{"compound": "Zr2CO", "space_group": "R-3m", "method": "SevenNet-0 (machine-learned potential)", "elastic stiffness c44 [GPa]": 82.58, "polycrystalline Poisson's ratio ν (Hill average)": 0.319, "polycrystalline P-wave velocity [km s⁻¹]": 6.668, "transverse wave speed cT in a polycrystalline solid [km s⁻¹]": 3.441, "Debye temperature (elastic) [K]": 491.1}
{"compound": "CdTl4As4Se", "space_group": "R3m", "method": "MACE-MPA-0+D3(BJ) (machine-learned potential)", "elastic stiffness c44 [GPa]": 8.16, "ω_max(Γ) of the simulation cell [cm⁻¹]": 201.5}
{"compound": "MnZnOTe", "space_group": "#156", "method": "SevenNet-l3i5 (machine-learned potential)", "elastic stiffness c44 [GPa]": 12.74}
{"compound": "InGaAlAs3", "space_group": "#156", "method": "PET-OMat-S (machine-learned potential)", "elastic stiffness c44 [GPa]": 29.12}
{"compound": "BaPd2PAs", "space_group": "#99", "method": "PET-OMAD-S (machine-learned potential)", "elastic stiffness c44 [GPa]": 26.75}
{"compound": "ordered Mg0.2Zn0.8Te", "space_group": "#160", "method": "PET-OMat-S (machine-learned potential)", "elastic stiffness c44 [GPa]": 14.70, "polycrystalline Poisson's ratio ν (Hill average)": 0.309, "polycrystalline P-wave velocity [km s⁻¹]": 3.520, "transverse wave speed cT in a polycrystalline solid [km s⁻¹]": 1.851, "Debye temperature (elastic) [K]": 197.2}
{"compound": "ordered YIn0.5Al0.5O3", "space_group": "#146", "method": "SevenNet-0 (machine-learned potential)", "elastic stiffness c44 [GPa]": 62.02, "ω_max(Γ) of the simulation cell [cm⁻¹]": 620.7, "excess enthalpy over a mechanical mixture of R3 Y3AlO6 and R3 In3AlO6 [meV per atom]": -21.57, "polycrystalline Poisson's ratio ν (Hill average)": 0.292, "polycrystalline P-wave velocity [km s⁻¹]": 6.152, "transverse wave speed cT in a polycrystalline solid [km s⁻¹]": 3.336}
{"compound": "ordered InP0.8As0.2", "space_group": "#119", "method": "MACE-MPA-0+D3(BJ) (machine-learned potential)", "elastic stiffness c44 [GPa]": 37.72, "polycrystalline Poisson's ratio ν (Hill average)": 0.330, "calculated Vickers hardness (empirical relation) [GPa]": 4.026, "polycrystalline P-wave velocity [km s⁻¹]": 4.656, "transverse wave speed cT in a polycrystalline solid [km s⁻¹]": 2.344, "Debye temperature (elastic) [K]": 262.7}
{"compound": "Ga3AlN3P", "space_group": "#156", "method": "PET-OMat-S (machine-learned potential)", "elastic stiffness c44 [GPa]": 65.08, "polycrystalline Poisson's ratio ν (Hill average)": 0.260, "calculated Vickers hardness (empirical relation) [GPa]": 11.03}
{"compound": "chalcopyrite CuAlSe2", "method": "PBE", "elastic stiffness c44 [GPa]": 39.20, "polycrystalline Poisson's ratio ν (Hill average)": 0.305, "polycrystalline P-wave velocity [km s⁻¹]": 4.699, "transverse wave speed cT in a polycrystalline solid [km s⁻¹]": 2.490, "Debye temperature (elastic) [K]": 294.6}
{"compound": "V2CO", "space_group": "#166", "method": "PET-OMat-S (machine-learned potential)", "elastic stiffness c44 [GPa]": 95.08}
{"compound": "ordered Mg0.5Cd0.5S0.5Se0.5", "space_group": "#156", "method": "r²SCAN+D3(BJ)-ATM", "elastic stiffness c44 [GPa]": 14.91, "polycrystalline Poisson's ratio ν (Hill average)": 0.361, "polycrystalline P-wave velocity [km s⁻¹]": 4.406, "transverse wave speed cT in a polycrystalline solid [km s⁻¹]": 2.053, "Debye temperature (elastic) [K]": 234.1}
{"compound": "ZnCd5S2Se4", "space_group": "#146", "method": "MACE-MPA-0 (machine-learned potential)", "elastic stiffness c44 [GPa]": 13.39, "ω_max(Γ) of the simulation cell [cm⁻¹]": 250.5, "excess enthalpy over a mechanical mixture of R3 Cd3SSe2 and R3 Zn3SSe2 [meV per atom]": 1.544, "polycrystalline Poisson's ratio ν (Hill average)": 0.344, "polycrystalline P-wave velocity [km s⁻¹]": 3.611, "transverse wave speed cT in a polycrystalline solid [km s⁻¹]": 1.761}
{"compound": "ordered In0.6Al0.4P", "space_group": "#160", "method": "PET-OMat-S (machine-learned potential)", "elastic stiffness c44 [GPa]": 32.28, "polycrystalline Poisson's ratio ν (Hill average)": 0.270, "calculated Vickers hardness (empirical relation) [GPa]": 5.486, "polycrystalline P-wave velocity [km s⁻¹]": 5.497, "transverse wave speed cT in a polycrystalline solid [km s⁻¹]": 3.086, "Debye temperature (elastic) [K]": 354.1}
{"compound": "PbSnI4", "space_group": "#166", "method": "PET-OMat-S+D3(BJ) (machine-learned potential)", "elastic stiffness c44 [GPa]": 5.99}
{"compound": "ordered Cd0.2Zn0.8S", "space_group": "#160", "method": "PET-MAD-S 1.6 (machine-learned potential)", "elastic stiffness c44 [GPa]": 23.51}
{"compound": "B2PN", "space_group": "#115", "method": "SevenNet-l3i5 (machine-learned potential)", "remark": "doubtful: it relaxed to a cell whose proportions differ from the given one's by over 8%", "elastic stiffness c44 [GPa]": 200.2, "polycrystalline Poisson's ratio ν (Hill average)": 0.244, "calculated Vickers hardness (empirical relation) [GPa]": 23.51}
{"compound": "ordered Hf0.5Zr0.125Ti0.375S2", "space_group": "#164", "method": "MACE-MPA-0+D3(BJ) (machine-learned potential)", "elastic stiffness c44 [GPa]": 8.12, "ω_max(Γ) of the simulation cell [cm⁻¹]": 348.7}
{"compound": "ordered In0.5Ga0.25Al0.25Sb", "space_group": "#156", "method": "MACE-MPA-0 (machine-learned potential)", "elastic stiffness c44 [GPa]": 18.82, "polycrystalline Poisson's ratio ν (Hill average)": 0.294, "calculated Vickers hardness (empirical relation) [GPa]": 3.168, "polycrystalline P-wave velocity [km s⁻¹]": 3.744, "transverse wave speed cT in a polycrystalline solid [km s⁻¹]": 2.022, "Debye temperature (elastic) [K]": 209.7}
{"compound": "ScSnGeSbTe5", "space_group": "#156", "method": "rVV10", "elastic stiffness c44 [GPa]": 29.04, "ω_max(Γ) of the simulation cell [cm⁻¹]": 211.8, "excess enthalpy over a mechanical mixture of P3m1 ScGe2SbTe5 and P3m1 ScSn2SbTe5 [meV per atom]": 2.671, "polycrystalline Poisson's ratio ν (Hill average)": 0.255}
{"compound": "Co", "space_group": "#225", "measured": "C44 92 GPa (298 K), Poisson's ratio 0.337 (β (fcc), 298 K), Debye temperature 410 K (cubic); Co (P63/mmc): longitudinal speed of sound 5.73 km/s (polycrystal); Co (cubic close-packed (fcc), nanocrystalline, Fm-3m): ordered moment 1.8 μB (film, 21.6 nm, for Co, 300 K, SQUID magnetometry); Co (fcc + hcp): transverse speed of sound 2.98 km/s (polycrystal, cast, mixed 33% fcc and 67% hcp)", "method": "PBE", "elastic stiffness c44 [GPa]": 139.7, "maximum site-projected spin moment [μB]": 1.661, "polycrystalline Poisson's ratio ν (Hill average)": 0.291, "polycrystalline P-wave velocity [km s⁻¹]": 6.116, "transverse wave speed cT in a polycrystalline solid [km s⁻¹]": 3.320, "Debye temperature (elastic) [K]": 497.8}
{"compound": "AlB2-type YB2", "method": "PET-OMAD-S (machine-learned potential)", "elastic stiffness c44 [GPa]": 153.9, "polycrystalline Poisson's ratio ν (Hill average)": 0.152, "polycrystalline P-wave velocity [km s⁻¹]": 8.107, "transverse wave speed cT in a polycrystalline solid [km s⁻¹]": 5.195, "Debye temperature (elastic) [K]": 745.6}
{"compound": "ZrMoN2", "space_group": "#187", "method": "PET-OMAD-S (machine-learned potential)", "elastic stiffness c44 [GPa]": 130.1, "polycrystalline Poisson's ratio ν (Hill average)": 0.315}
{"compound": "YScCl6", "space_group": "#146", "method": "PET-OMAD-S+D3(BJ) (machine-learned potential)", "elastic stiffness c44 [GPa]": 5.69, "polycrystalline Poisson's ratio ν (Hill average)": 0.277}
{"compound": "ordered Al0.5In1.5O3", "space_group": "#146", "method": "MACE-MPA-0 (machine-learned potential)", "elastic stiffness c44 [GPa]": 71.91, "ω_max(Γ) of the simulation cell [cm⁻¹]": 606.7, "polycrystalline Poisson's ratio ν (Hill average)": 0.301, "polycrystalline P-wave velocity [km s⁻¹]": 6.383, "transverse wave speed cT in a polycrystalline solid [km s⁻¹]": 3.403, "Debye temperature (elastic) [K]": 495.8}
{"compound": "In2AlAs2Sb", "space_group": "P3m1", "method": "PET-OMAD-S (machine-learned potential)", "elastic stiffness c44 [GPa]": 22.13, "polycrystalline Poisson's ratio ν (Hill average)": 0.300, "calculated Vickers hardness (empirical relation) [GPa]": 3.555, "polycrystalline P-wave velocity [km s⁻¹]": 3.999, "transverse wave speed cT in a polycrystalline solid [km s⁻¹]": 2.136, "Debye temperature (elastic) [K]": 233.0}
{"compound": "Li3Cl2Br", "space_group": "#139", "method": "LDA", "elastic stiffness c44 [GPa]": 24.06, "polycrystalline Poisson's ratio ν (Hill average)": 0.211, "polycrystalline P-wave velocity [km s⁻¹]": 4.996, "transverse wave speed cT in a polycrystalline solid [km s⁻¹]": 3.024, "Debye temperature (elastic) [K]": 388.8}
{"compound": "MnFeTe2", "space_group": "#164", "method": "PET-OMat-S (machine-learned potential)", "elastic stiffness c44 [GPa]": 44.79, "polycrystalline Poisson's ratio ν (Hill average)": 0.200, "polycrystalline P-wave velocity [km s⁻¹]": 3.712, "transverse wave speed cT in a polycrystalline solid [km s⁻¹]": 2.272, "Debye temperature (elastic) [K]": 278.1}
{"compound": "NbSi2C3", "space_group": "#156", "method": "PET-MAD-S 1.6 (machine-learned potential)", "elastic stiffness c44 [GPa]": 79.54}
{"compound": "NiAl7", "space_group": "#187", "method": "EAM (force field)", "remark": "doubtful: it relaxed to a cell whose proportions differ from the given one's by over 8%", "elastic stiffness c44 [GPa]": 21.21, "polycrystalline Poisson's ratio ν (Hill average)": 0.340}
{"compound": "chalcopyrite AgAlTe2", "method": "PBEsol", "elastic stiffness c44 [GPa]": 23.78, "polycrystalline Poisson's ratio ν (Hill average)": 0.343, "polycrystalline P-wave velocity [km s⁻¹]": 3.686, "transverse wave speed cT in a polycrystalline solid [km s⁻¹]": 1.802, "Debye temperature (elastic) [K]": 194.1}
{"compound": "NbSiC2", "space_group": "#160", "method": "SevenNet-l3i5 (machine-learned potential)", "elastic stiffness c44 [GPa]": 40.62, "polycrystalline Poisson's ratio ν (Hill average)": 0.342, "polycrystalline P-wave velocity [km s⁻¹]": 7.579, "transverse wave speed cT in a polycrystalline solid [km s⁻¹]": 3.713, "Debye temperature (elastic) [K]": 536.4}